DFT results

Calculations on a (11-20)-oriented surface of Al2GaInP4 (R3m) (9.8 Å thick film) with DFT (PBE) yield an ionization potential of 5.48 eV. Calculations on a (010)-oriented surface of AlGa3As4 (Cm) (5.9 Å thick film) with PBE0@PBE yield an ionization potential of 6.10 eV. With DFT (PBE), we obtain for a (010)-oriented surface of ZnPbS2 (Cm) (7.5 Å thick film) (remark: doubtful: the cells may differ in a second way, such as a distortion that only some of them made, so their differences needn't come from the stated change) an ionization potential of 5.21 eV. With DFT (PBEsol), we obtain for a (100)-oriented surface of cubic germanium telluride (Fm-3m) (12.0 Å thick film) (remark: doubtful: the cells may differ in a second way, such as a distortion that only some of them made, so their differences needn't come from the stated change) an ionization potential of 4.20 eV. With DFT-LDA, we obtain for a (11-20)-oriented surface of alumina (R-3) (9.6 Å thick film) an ionization potential of 7.69 eV. Calculations on a sheet of berndtite (tin disulfide) (P-3m1) (N = 2 layers) with PBE+D3(BJ) yield an ionization potential of 6.72 eV. As measured, SnS2 (P-3m1) has an ionisation energy of 6.44 eV (single crystal, 300 K, slight surface contamination, possible band bending, XPS). Calculations on a (001)-oriented surface of germanium-I (5.7 Å film with H-terminated surfaces) with DFT (PBEsol) yield an ionization potential of 5.10 eV. Calculations on a (001)-oriented surface of rocksalt sodium fluoride (Fm-3m) (9.0 Å thick film) with DFT (PBE) yield an ionization potential of 6.78 eV. Calculations on a sheet of 3R-molybdenum disulfide (R3m) (N = 2 layers) with PBE+D3(BJ) (remark: doubtful) yield an ionization potential of 5.33 eV. Measurements on MoS2 (2H monolayer, P63/mmc) find an ionisation energy of 6.02 eV (monolayer, UPS). Calculations on the (100) surface of Ag2S (Cmcm) (9.2 Å film) with DFT-LDA yield an ionization potential of 5.99 eV. Calculations on a (10-11)-oriented surface of germanium disulfide (P3221) (8.0 Å thick film) with HSE06 hybrid DFT yield an ionization potential of 6.88 eV. With HSE06 hybrid DFT, we obtain for the (11-20) surface of InGa3AlP5 (R3m) (7.8 Å film) an ionization potential of 5.87 eV. Calculations on the (10-10) surface of Ca2PbF6 (P-3m1) (3.5 Å film) with RPBE yield an ionization potential of 7.15 eV. Calculations on a sheet of WSSe (P-3m1) (2 layers) with PBE+D3(BJ) yield an ionization potential of 5.62 eV. With HSE06@PBE, we obtain for a (100)-oriented surface of GeSiO4 (Cmmm) (15.3 Å thick film) an ionization potential of 9.37 eV. Calculations on a (0001) film of Cd2SrP2 (thickness t ≈ 15 Å (ordered-cell indices), Pb substitution at the outermost Cd sites) with HSE06@PBE yield an ionization potential of 3.79 eV.